First-principles data

Q: What does HSE06 give for AlGaS3 (R3c, No. 161)?
A: The calculated band gap is 2.6 eV.

Task: estimate the r2SCAN result for alpha-P2W.
Answer: θD from the mean sound velocity 498.1 K
As measured, P2W (orthorhombic Cmc2_1, Cmc21) has a Debye temperature of 564 K (single crystal, calorimetric, heat capacity).

Task: estimate the HSE06 result for ordered PbS0.375Se0.125Te0.5 (R-3m, No. 166).
Answer: calculated Eg (direct) 1.016 eV and hole conductivity effective mass (directional harmonic mean) 0.136 mₑ

Q: What does PET-OMat-S (machine-learned potential) give for AlPtSr2 (R3m, No. 160)?
A: The minimum optical phonon frequency ω_min at the Γ point (imaginary modes negative) is 65.54 cm-1.